Dy2Ge2La2O in I4/mmm, no. 139 by PBEsol -> magnetization M 1.23 μ_B/atom
GdOCl in P4/nmm by PBEsol -> magnetization M 2.33 μ_B/atom
iron rhodium gold phosphide Fe2Rh3Au2P in Pbam, no. 55 by PBE -> magnetization M 0.86 μ_B/atom
intermetallic CoPdNi3 in Imm2, no. 44, uniaxial strain ∥ [001]: +2.4% by PBEsol -> magnetization M 0.80 μ_B/atom
molybdenum ruthenium nickel silicide Mo2RuNiSi2 in R3m, no. 160 by PBEsol -> magnetization M 0.13 μ_B/atom
intermetallic MnIr5Al4 in P4/mmm, no. 123 by LDA -> magnetization M 0.43 μ_B/atom
intermetallic Fe4Ir in I4/m, no. 87, under biaxial strain of +1.2% in the (100) plane by r2SCAN -> magnetization M 2.36 μ_B/atom
intermetallic Fe2PtPdNi2 in P4/mmm, no. 123 by HSE06 (remark: doubtful: it relaxed to a cell whose proportions differ from the given one's by over 8%) -> magnetization M 1.56 μ_B/atom
nickel silver oxide Ni3AgO4 in Fm-3m, no. 225 by r2SCAN -> magnetization M 0.12 μ_B/atom
intermetallic Co2Cu7 in P-31m, no. 162 by PBEsol -> magnetization M 0.31 μ_B/atom
intermetallic Fe3Au8 in C2/m, no. 12 by LDA -> magnetization M 0.85 μ_B/atom
molybdenum iridium cobalt silicide Mo4IrCoSi2 in P-4m2, no. 115 by r2SCAN -> magnetization M 0.20 μ_B/atom
intermetallic FeMnPt4Ni4 in P4mm, no. 99 by HSE12s (remark: not the ground state; doubtful: the cell isn't fully relaxed) -> magnetization M 1.39 μ_B/atom
NdZnAl in P-62m by r2SCAN -> magnetization M 1.25 μ_B/atom
manganese oxide MnO2 in I4/m, no. 87 by HSE06 (remark: not the ground state) -> magnetization M 1.00 μ_B/atom
L10 FeNi in P4/mmm, no. 123, 4 GPa by WC -> magnetization M 1.53 μ_B/atom; vs experiment: FeNi (alloy, Fm-3m) at ambient pressure: saturation moment per atom = 1.64 μB (magnetic induction)
Co5Ni2 in C2/m by PBEsol -> magnetization M 1.34 μ_B/atom
I6InMnSnTl in R3, no. 146 by TASK -> magnetization M 0.50 μ_B/atom
HfWVTe6 in P3m1 by r2SCAN+rVV10 -> magnetization M 0.14 μ_B/atom
intermetallic Ni5Au3 in Cmmm, no. 65 by r2SCAN -> magnetization M 0.42 μ_B/atom
cesium potassium rhodium oxide CsK2RhO2 in I4/mmm, no. 139, (001) biaxial strain, ε_∥ = +3%, ε_⊥ = 0 by r2SCAN -> magnetization M 0.33 μ_B/atom
intermetallic Fe5CoRh2 in I4/mmm, no. 139, under biaxial strain of -0.75% in the (001) plane by LDA -> magnetization M 2.13 μ_B/atom
zirconium iron germanide Zr4Fe7Ge6 in Im-3m, no. 229 by SOGGA11 (remark: doubtful) -> magnetization M 0.28 μ_B/atom
barium nickel oxide Ba3Ni2O6 in I4/mmm, no. 139, under biaxial strain of -2.4% in the (100) plane by r2SCAN -> magnetization M 0.18 μ_B/atom
intermetallic Fe5Pt6Ni in Cmmm, no. 65 by r2SCAN -> magnetization M 1.63 μ_B/atom
intermetallic FeCoPtAu5 in Pmm2, no. 25 by HSEsol -> magnetization M 0.73 μ_B/atom
intermetallic Fe6PtNi in P4/mmm, no. 123, P4/mmm-type order, 67% pairs of dissimilar atoms by AM05 -> magnetization M 2.14 μ_B/atom
intermetallic Sc3Mn2Pd in P4/mmm, no. 123, constrained to the Ti3Mn2Pd lattice by PBEsol -> magnetization M 0.39 μ_B/atom
Br4Cl2Cs2Rh in I4/mmm, no. 139 by PBEsol+SOC -> magnetization M 0.06 μ_B/atom
intermetallic Mn2Fe5Pd in Imm2, no. 44 by HISS (remark: not the ground state; doubtful: the run may have ended in a false, metastable or unconverged electronic or spin state) -> magnetization M 2.13 μ_B/atom
Co3Al4 in I4/mmm by OFR2 -> magnetization M 0.39 μ_B/atom
chromium hafnium tantalum carbide Cr3Hf2Ta3C8 in P2/m, no. 10 by BEEF-vdW -> magnetization M 0.32 μ_B/atom